Simulation summary

Within r²SCAN+U, tantalum molybdenum oxide (Ta$_2$MoO$_6$) in P2/m is found to have an atomic volume of 12 Å³ per atom.
Within r²SCAN+rVV10, GaIn$_2$Zn$_3$As$_3$Te$_3$ in Pmm2 is found to have a calculated density of 5.63 g/cm^3, an E$_{hull}$ (compound itself excluded from the hull) of 18 meV/atom and a cohesive energy of the solid of 2.95 eV/atom.
Within r²SCAN+U, inverse spinel nickel gallium oxide in Imma is found to have a ΔH$_f$ of -1.9 eV/atom.
Within DFT (r2SCAN), a (100)-oriented surface of dysprosium magnesium germanide (Dy$_4$Mg$_7$Ge$_6$) in C2/m is found to have an E$_{vac}$ − E$_F$ of 3.1 eV.
Within r²SCAN+U, K$_2$VO$_8$P$_2$ in P2$_1$2$_1$2$_1$ is found to have a theoretical minimum vertical gap between the valence and conduction bands of 2.68 eV.
Si$_4$B$_4$O$_7$N$_4$H$_2$ in C2 was studied in DFT (r2SCAN), where its net magnetization equals 0.0 μB/atom.
Pb2GaTaO6 in R3 was studied in DFT (r2SCAN) (remark: with spin-orbit coupling), where its E$_{hull}$ (compound itself excluded from the hull) equals 59 meV/atom.
chromium zirconium niobium telluride (CrZrNb$_{10}$Te$_{16}$) in Pm was studied in DFT (r2SCAN), where its calculated density equals 6.84 g/cm^3, its E$_{hull}$ (compound itself excluded from the hull) equals 37 meV/atom, its cohesive energy of the solid equals 4.48 eV/atom and its DOS(E$_F$) equals 0.41 per eV per atom.
Within r²SCAN+rVV10, Ga$_2$PtIrMg$_3$Li in P3m1 is found to have an elastic shear modulus of 36 GPa and an E-modulus of 96 GPa.
Sr2CuGa2P3 in P-6m2 was studied in DFT (r2SCAN), where its atomic volume equals 22 Å³ per atom.
aluminium antimonate in P2/c was studied in r²SCAN+rVV10, where its net magnetization equals 0.0 μB/atom.
HfTi3C4 in R-3m was studied in DFT (PBEsol), where its net magnetization equals 0.0 μB/atom.
K3PtO4 in P4/mmm was studied in DFT (r2SCAN), where its ΔH$_f$ equals -1.2 eV/atom.
Within optB86b-vdW, tungsten sulfide selenide in P321 is found to have a theoretical VBM–CBM gap of 1.1 eV. In the lab, WSeS (P3m1) shows an optical gap of 1.89 eV (film, 1 layer, 4 K, reflectance contrast and photoluminescence).
Within DFT (r2SCAN), titanium vanadium gallium carbide (TiVGaC) in Pnma is found to have an atomic volume of 13 Å³ per atom.
SnSeS in R3m was studied in vdW-DF-cx, where its ΔH$_f$ equals -0.4 eV/atom.
Within r²SCAN+rVV10, protactinium(V) chloride in C2/c is found to have a ΔH$_f$ of -2.2 eV/atom. Experiment gives it a formation enthalpy of -1145 kJ/mol (single crystal, 298 K).
Within band alignment in G0W0 (on r²SCAN's bands), a (100)-oriented Pr$_2$VO$_8$As surface in I-4m2 (remark: 4f levels left out) is found to have a G₀W₀ ionisation potential (IP) of 9.15 eV and an electron affinity χ of the lowest-energy surface from G_0W_0 of 3.11 eV.
Within DFT (PBEsol), SnTi$_{36}$Si$_{17}$N$_{18}$ in P-6m2 is found to have an elastic shear modulus of 117 GPa and an E-modulus of 292 GPa.
nickel platinum arsenide (Ni$_2$Pt$_2$As$_5$) in P-6m2 was studied in DFT (r2SCAN), where its bulk modulus B equals 131 GPa.
Within DFT (PBEsol), zirconium tantalum carbide (ZrTaC$_2$) in R-3m is found to have a ΔH$_f$ of -0.8 eV/atom.
Within DFT (r2SCAN), a neutral vacancy on the N sublattice in neodymium yttrium nitride (NdYN$_2$) in Pna2$_1$ (under nitrogen-rich conditions) is found to have an energy of formation of 3.6 eV.
In$_2$SeS$_2$ in Pbcn was studied in DFT (PBEsol), where its atomic volume equals 22 Å³ per atom.
zirconium oxide in Pbcn was studied in hybrid DFT (HSE06), where its theoretical minimum vertical gap between the valence and conduction bands equals 5.96 eV. In the lab, ZrO2 (monoclinic, P21/c) shows a smallest direct gap of 5.3 eV (electron energy loss spectroscopy).
Within DFT (r2SCAN), CaLuHfN3 in P3112 is found to have a ΔH$_f$ of -1.9 eV/atom.
lutetium oxide hydroxide in Pmn2$_1$ was studied in hybrid DFT (HSE06), where its theoretical VBM–CBM gap equals 6.3 eV.
lithium nickel silicide (LiNi$_2$Si$_2$) in I4/mmm was studied in DFT (PBEsol), where its bulk modulus B equals 119 GPa.
lead chromium sulfide (Pb$_{15}$CrS$_{32}$) in I4 was studied in hybrid DFT (HSE06), where its atomic volume equals 24 Å³ per atom.
Within r²SCAN+rVV10, MgLu$_3$As$_3$Te in P4/nmm is found to have a net magnetization of 0.0 μB/atom.
Within DFT (r2SCAN), a (0001)-oriented ZnCaBa$_4$Se$_2$O$_{12}$ surface in R-3m is found to have a surface energy γ of 0.9 J/m2.
Ta3N5 in Cmcm was studied in DFT (r2SCAN), where its ΔH$_f$ equals -1.3 eV/atom. When it is measured, the formation enthalpy is -849.8 kJ/mol (powder, high-temperature oxide melt drop solution calorimetry).
LiCa3ErO5 in I-4 was studied in DFT (r2SCAN) (remark: 4f moments left out), where its net magnetization equals 0.0 μB/atom.